With HSE06@PBE, we obtain for w-BN (P63mc, no. 186) (+3% uniaxial strain parallel to [11-20]) a calculated band gap of 6.57 eV. Experimentally, unstrained BN (hexagonal, P63/mmc) has a band gap of 6.4 eV (approximate). Calculations on Sc2GaN3 (P-3m1) with SevenNet-l3i5 (machine-learned potential) yield a C44 of 68.09 GPa, a Poisson's ratio (Voigt–Reuss–Hill average) of 0.318, a vL (polycrystal) of 7.617 km s⁻¹, a polycrystalline shear wave velocity of 3.934 km s⁻¹ and a Debye temperature derived from elastic moduli of 590.6 K. Calculations on K4LiInF8 (C2/m) with DFT-PBE yield a theoretical density of 2.903 g cm⁻³, a mean distance to the closest neighbouring atom of 2.241 Å, a cell parameter a of 13.98 Å, a cell length b of 4.210 Å, a lattice parameter c of 8.812 Å and a conventional unit cell angle β of 108.4 deg. With DFT-PBE, we obtain for NbC (F-43m) a mean density of states in a window of roughly ±0.2 eV centred on EF of 0.502 states/eV per atom, a mean Fermi velocity ⟨vF⟩ of 5.288 10⁵ m/s, a Voigt–Reuss–Hill shear modulus of 66.75 GPa, a Young's modulus E in the Hill approximation of 180.7 GPa, a C11 of 285.1 GPa and a C12 of 166.7 GPa. Measurements on NbC (Fm-3m) find a Young's modulus of 580 GPa. Measurements on NbC (cubic, Fm-3m) find a shear modulus of 200 GPa (293 K). With DFT-PBEsol, we obtain for Cl4Na2Ni (I41/amd, no. 141) (ferromagnetic configuration) (remark: doubtful) a mean density of states in a window of roughly ±0.4 eV centred on EF of 0.536 states/eV per atom and a spin polarization P close to the Fermi level of -99.71 %. With rev-vdW-DF2, we obtain for Co5Fe3Pt8 (Amm2, no. 38) (remark: doubtful: it includes the strain energy of another functional's geometry) a formation energy per atom of -0.11 eV/atom. Calculations on N2TaTi (I41/amd, no. 141) with DFT-PBE yield a mean density of states in a window of roughly ±0.2 eV centred on EF of 0.440 states/eV per atom, a Voigt–Reuss–Hill shear modulus of 163.0 GPa, a Young's modulus E in the Hill approximation of 415.1 GPa, a relative total energy (R-3m phase taken as zero) of -10.31 meV per atom, a Poisson's ratio (Voigt–Reuss–Hill average) of 0.273 and a vL (polycrystal) of 7.073 km s⁻¹. Calculations on S2Sc2Se (I-4m2, no. 119) with DFT-r2SCAN yield an average electron effective mass of 0.29 m₀. With DFT-r2SCAN, we obtain for MgTa3 (Pm-3n, no. 223) (remark: without LO-TO splitting) a highest optical phonon frequency at Γ of 322 cm⁻¹. Calculations on Cd3HgS2Se2 (P3m1, no. 156) with DFT-HSE06 yield a calculated minimum direct energy gap of 1.234 eV. With DFT-PBE, we obtain for ordered Ga1.5Al0.5O3 (Cm, no. 8) (+1.6% uniaxial strain parallel to [010]) a strain energy Es of 2.068 meV per atom and a longitudinal stress in uniaxial tension (+) or compression (−) of 4.080 GPa. Calculations on As4Ge3 (I-43d, no. 220) ((001) biaxial strain, ε = +1.6%) with SevenNet-l3i5+D3(BJ) (machine-learned potential) yield a V/N of 21.8 Å^3/atom. With GW (G0W0@PBE), we obtain for ordered CdSe0.5Te0.5 (P-4m2, no. 115) a calculated minimum direct energy gap of 1.109 eV. With HSE06@PBE, we obtain for O5Ta2 (Cmmm, no. 65) ((001) biaxial strain, ε = -1.6%) a calculated band gap of 4.01 eV. Experiment gives O5Ta2 (phase not stated) a band gap of 4.0 eV (n-type). With PBE+D3(BJ), we obtain for NbSeTe (R3m) a formation energy per atom of -0.65 eV/atom. Calculations on Ag6Al5InO12 (P-31m, no. 162) with MACE-MPA-0 (machine-learned potential) yield a V/N of 12.1 Å^3/atom. Calculations on TiS2 (Pa-3) with PBE+D3(BJ) yield a mean density of states in a window of roughly ±0.4 eV centred on EF of 0.523 states/eV per atom, a Voigt–Reuss–Hill shear modulus of 38.20 GPa, a Young's modulus E in the Hill approximation of 102.9 GPa, a relative total energy (Fd-3m phase taken as zero) of 258.3 meV per atom, a Poisson's ratio (Voigt–Reuss–Hill average) of 0.347 and a vL (polycrystal) of 6.777 km s⁻¹. Calculations on HfZrO4 (P21) (-0.8% biaxial strain in the (100) plane) with DFT-PBE yield an average electron effective mass of 1.60 m₀. Calculations on Au2K2N3PZr2 (Fmm2, no. 42) (in the Rb2Au2Zr2PN3 lattice) with HSE06@PBE yield a calculated minimum direct energy gap of 1.053 eV. With DFT-PBE, we obtain for TaWTiN3 (P-62m) (remark: doubtful: it includes the strain energy of another functional's geometry) a formation energy per atom of -1.24 eV/atom. With DFT-r2SCAN, we obtain for NTi (Fm-3m, no. 225) (in the ZrN lattice) a mean density of states in a window of roughly ±0.2 eV centred on EF of 0.592 states/eV per atom and a mean Fermi velocity ⟨vF⟩ of 5.435 10⁵ m/s. With DFT-PBE, we obtain for Ti2SnO6 (C222) (remark: doubtful) an average electron effective mass of 1.65 m₀. Calculations on Al8Mn4Sc (I4/mmm, no. 139) (+0.5% uniaxial strain parallel to [100]) with MACE-MPA-0 (machine-learned potential) yield a V/N of 14.7 Å^3/atom. Measurements on unstrained Al8Mn4Sc (I4/mmm) find a volume of 14.99 Å³/atom (diffraction). Calculations on Al3As2Sb (I-4m2, no. 119) with DFT-PBE yield a directionally averaged hole effective mass (harmonic mean) of 0.212 m₀. With DFT-PBE, we obtain for Ba3O9SnTi2 (Cmm2, no. 35) an average electron effective mass of 1.13 m₀. Calculations on Co3FeNi3Pt (P4mm, no. 99) with DFT-PBE yield a magnetic moment of 1.26 μB per atom. Calculations on Li4TaBiNb2O12 (R3) with rev-vdW-DF2 yield an average electron effective mass of 2.30 m₀. Calculations on CHf2Mo2N3 (P-6m2, no. 187) (-3% uniaxial strain parallel to [11-20]) with PET-MAD-S 1.6 (machine-learned potential) yield a strain energy Es of 11.95 meV per atom and a longitudinal stress in uniaxial tension (+) or compression (−) of -11.65 GPa. Calculations on GeN2OSi (Cm, no. 8) (-2% uniaxial strain parallel to [100]) with DFT-PBE yield a V/N of 12.9 Å^3/atom. Calculations on CuPt-ordered InAlP2 (R3m) with DFT-PBE yield a lowest optical phonon frequency at Γ (imaginary shown as negative) of 78.45 cm⁻¹. With DFT-PBEsol, we obtain for ordered Mg0.125Zn0.875O (Pm, no. 6) a formation energy per atom of -1.64 eV/atom. With DFT-r2SCAN, we obtain for a 2D sheet of GeSb2Te4 (remark: doubtful) an E_vac − E_VBM of 4.69 eV.